Computed values

At the r2SCAN level, La3AcO4F4 in R3m shows a highest vibration at Γ, without the longitudinal shift of 525 cm⁻¹, a strongest Raman line between 120 and 400 cm⁻¹ of 361 cm⁻¹, a scattering efficiency of the strongest Raman line between 120 and 400 cm⁻¹ of 91.4 10⁻⁹ per cm and steradian, a scattering efficiency of all the Raman lines between 120 and 400 cm⁻¹, longitudinal ones aside of 298.9 10⁻⁹ per cm and steradian and a share of the strongest Raman line between 120 and 400 cm⁻¹ in the spectrum's area of 25 %.
At the r2SCAN level, TaSbO4 in C2/c, #15 shows a highest vibration at Γ, without the longitudinal shift of 938 cm⁻¹, a strongest Raman line between 120 and 400 cm⁻¹ of 196 cm⁻¹, a scattering efficiency of the strongest Raman line between 120 and 400 cm⁻¹ of 476.5 10⁻⁹ per cm and steradian, a scattering efficiency of all the Raman lines between 120 and 400 cm⁻¹, longitudinal ones aside of 937.8 10⁻⁹ per cm and steradian and a share of the strongest Raman line between 120 and 400 cm⁻¹ in the spectrum's area of 17 %.
According to r2SCAN, LiGaCl4 in I-4, #82 has a highest vibration at Γ, without the longitudinal shift of 367 cm⁻¹, a frequency of the strongest Raman line of 337 cm⁻¹, a scattering efficiency of the strongest Raman line above 50 cm⁻¹ of 122.6 10⁻⁹ per cm and steradian, a scattering efficiency of all the Raman lines above 50 cm⁻¹, longitudinal ones aside of 301.0 10⁻⁹ per cm and steradian and a share of the strongest Raman line in the area of all above 50 cm⁻¹, longitudinal ones aside of 41 %.
At the r2SCAN level, BaPdH2 in P4/mbm, #127 shows a highest vibration at Γ, without the longitudinal shift of 1496 cm⁻¹ and a lowest optical vibration of -25 cm⁻¹.
According to r2SCAN, alpha-KNO3 in Pnma, #62 has a highest vibration at Γ, without the longitudinal shift of 1472 cm⁻¹, a strongest Raman line between 700 and 1400 cm⁻¹ of 1077 cm⁻¹, a scattering efficiency of the strongest Raman line between 700 and 1400 cm⁻¹ of 46.4 10⁻⁹ per cm and steradian, a scattering efficiency of all the Raman lines between 700 and 1400 cm⁻¹, longitudinal ones aside of 61.4 10⁻⁹ per cm and steradian and a share of the strongest Raman line between 700 and 1400 cm⁻¹ in the spectrum's area of 13 %.
At the r2SCAN level, Be2Br3F in P-31m, #162 shows a highest vibration at Γ, without the longitudinal shift of 865 cm⁻¹, a strongest Raman line between 120 and 400 cm⁻¹ of 137 cm⁻¹, a scattering efficiency of the strongest Raman line between 120 and 400 cm⁻¹ of 72.9 10⁻⁹ per cm and steradian, a scattering efficiency of all the Raman lines between 120 and 400 cm⁻¹, longitudinal ones aside of 98.1 10⁻⁹ per cm and steradian and a share of the strongest Raman line between 120 and 400 cm⁻¹ in the spectrum's area of 51 %.
According to r2SCAN, monoclinic LaNbO4 has a highest vibration at Γ, without the longitudinal shift of 803 cm⁻¹, a strongest Raman line between 700 and 1400 cm⁻¹ of 803 cm⁻¹, a scattering efficiency of the strongest Raman line between 700 and 1400 cm⁻¹ of 319.1 10⁻⁹ per cm and steradian, a scattering efficiency of all the Raman lines between 700 and 1400 cm⁻¹, longitudinal ones aside of 319.1 10⁻⁹ per cm and steradian and a share of the strongest Raman line between 700 and 1400 cm⁻¹ in the spectrum's area of 23 %. In experiments on it, the highest zone-centre phonon is 803 cm⁻¹ (at room temperature, by Raman spectroscopy, on a polycrystal).
According to r2SCAN, Y3Al4C5 in P63/mmc, #194 has a highest vibration at Γ, without the longitudinal shift of 601 cm⁻¹, a lowest optical vibration of 52 cm⁻¹ and a root-mean-square frequency of the vibrations of 387 cm⁻¹.
At the r2SCAN level, Cs2PdF6 in Fm-3m, #225 shows a highest vibration at Γ, without the longitudinal shift of 587 cm⁻¹, a frequency of the strongest infrared line of 587 cm⁻¹, a share of the strongest infrared line in the strength of all of 77 %, a strength of the strongest infrared line of 803 km/mol per formula unit and a strength per volume of all the infrared lines of 5.69 km/mol per Å³.
At the r2SCAN level, Sr3GaN3 in P63/m, #176 shows a highest vibration at Γ, without the longitudinal shift of 593 cm⁻¹, a frequency of the strongest infrared line of 379 cm⁻¹, a share of the strongest infrared line in the strength of all of 44 %, a strength of the strongest infrared line of 2532 km/mol per formula unit and a strength per volume of all the infrared lines of 43.00 km/mol per Å³.
According to r2SCAN, K3PtC2 in P-31m, #162 has a highest vibration at Γ, without the longitudinal shift of 1805 cm⁻¹, a lowest optical vibration of 26 cm⁻¹ and a root-mean-square frequency of the vibrations of 485 cm⁻¹.
According to r2SCAN, BaPd2AuP in P4/nmm has a highest vibration at Γ, without the longitudinal shift of 299 cm⁻¹, a lowest optical vibration of 50 cm⁻¹ and a frequency of Ba in step with its own copies of 95 cm⁻¹.